| Crystal | Symmetry | Case | Functional | Remark | Highest-frequency Γ mode without LO–TO splitting [1/cm] | experiment |
|---|---|---|---|---|---|---|
| InCo₂Cr | Fm-3m | - | r2SCAN | without LO-TO splitting | 245 | - |
| Zn₃PI₃ | Pm | uniaxially strained by -2.4% along [100] | r2SCAN | without LO-TO splitting | 383 | - |
| AlSr₂AsO₆ | Fm-3m | uniaxially strained by +1% along [111] | r2SCAN | without LO-TO splitting | 791 | - |
| NaAgZnSiTe4 | I-4 | - | r2SCAN | without LO-TO splitting | 348 | - |
| AlGa₂BP₄ | P3m1 | - | GFN1-xTB (tight binding) | without LO-TO splitting | 649 | - |
| ordered Ta₀.₅Nb₀.₅Mo | F-43m | - | SevenNet-l3i5 (machine-learned potential) | without LO-TO splitting | 176 | - |
| Heusler ZrPd2Al | Fm-3m | - | HSE06 | without LO-TO splitting | 241 | - |
| MgScCu4 | F-43m | -1% uniaxial strain along [111] | PBEsol | without LO-TO splitting | 314 | - |
| LaRbO₂ | R-3m | - | PBEsol | without LO-TO splitting | 412 | - |
| PbSe₂ | I4/mcm | - | HSE06 | without LO-TO splitting | 281 | - |
| CdCu₂SiSTe₂Se | Cm | [100]–[010] shear strain: +3.6% | PET-OMAD-S (machine-learned potential) | without LO-TO splitting | 428 | - |
| ordered BaGa₀.₅Al₀.₅ | R3m | - | PET-OMAD-S (machine-learned potential) | without LO-TO splitting | 286 | - |
| N | P6₃/mmc | at 1.5 GPa | rVV10 | without LO-TO splitting | 2420 | N2 (Pa-3) at ambient pressure: highest zone-centre phonon = 2328 cm⁻¹ (Raman) |
| Al₃GaP₂As₂ | Pmm2 | at 4.5 GPa | r2SCAN | without LO-TO splitting | 470 | - |
| HfMg₂O₄ | Fd-3m | at 12 GPa | r2SCAN | without LO-TO splitting | 851 | - |
| MoTaCSe₂ | P3m1 | - | rVV10 | without LO-TO splitting | 596 | - |
| Sr2Au2NiO2Se2 | I4/mmm | on the lattice of Sr2Ag2NiO2Se2 | r2SCAN | doubtful; without LO-TO splitting | 425 | - |
| NbAuAl2 | P4/mmm | +1% biaxial strain in the (100) plane | PET-OMat-S (machine-learned potential) | without LO-TO splitting | 309 | - |
| AgPdHfSi₂ | I-4m2 | - | HSE06 | without LO-TO splitting | 552 | - |
| chalcopyrite CuAlSe2 | I-42d | +2.25% uniaxial strain along [110], other dimensions held | PBEsol | without LO-TO splitting | 348 | - |
| PbHOBr | P6₃mc | - | PBEsol | without LO-TO splitting | 3556 | - |
| AuLaS₂ | C2/m | - | r2SCAN | without LO-TO splitting | 377 | - |
| Nb₂Li₂Se₃Te | P3m1 | - | r2SCAN | without LO-TO splitting | 383 | - |
| MgNaRbO₂ | C2/c | - | PBEsol | without LO-TO splitting | 556 | - |